Calculated properties

crystal & space group & case & method & remark & result & observed \\
\hline
KNaAsH & P3m1 & - & r2SCAN+D3(BJ)-ATM & - & calculated bandgap energy 1.20 eV & - \\
ScCu$_4$In & F$\bar{4}$3m & ε_[001] = +2.4%, uniaxial & PBEsol & - & volume 14.3 Å³/atom & - \\
Co$_2$Si & Fm$\bar{3}$m & +2% isotropic strain within the (001) plane & r2SCAN & - & magnetic moment per atom 0.38 μ_B/atom & - \\
Ba2IrCu & R3m & -0.75% biaxial strain in the (0001) plane & PBEsol & doubtful & average Fermi velocity 2.759 10⁵ m/s & - \\
Heusler Co$_2$MnGa & - & - & LDA & - & ΔE$_f$ -0.22 eV per atom & formation enthalpy -120 kJ/mol (powder, 298 K, high-temperature direct synthesis calorimetry) \\
alpha-cristobalite SiO2 & P41212 & +1% biaxial strain in the (100) plane & r2SCAN & without LO-TO splitting & ω$_{max}$(Γ) 1211 1/cm & unstrained SiO2 (P41212): highest zone-centre phonon 1196 cm⁻¹ (powder, infrared spectroscopy) \\
CuC$_2$N$_2$S$_2$ & P$\bar{1}$ & - & r2SCAN+rVV10 & - & calculated bandgap energy 0.90 eV & band gap 1.3 eV (triclinic chain structure, powder, diffuse reflectance) \\
Ga$_6$AlAsSb$_6$ & Imm2 & - & r2SCAN+SOC & doubtful: it includes the strain energy of another functional's geometry & ΔE$_f$ -0.26 eV per atom & - \\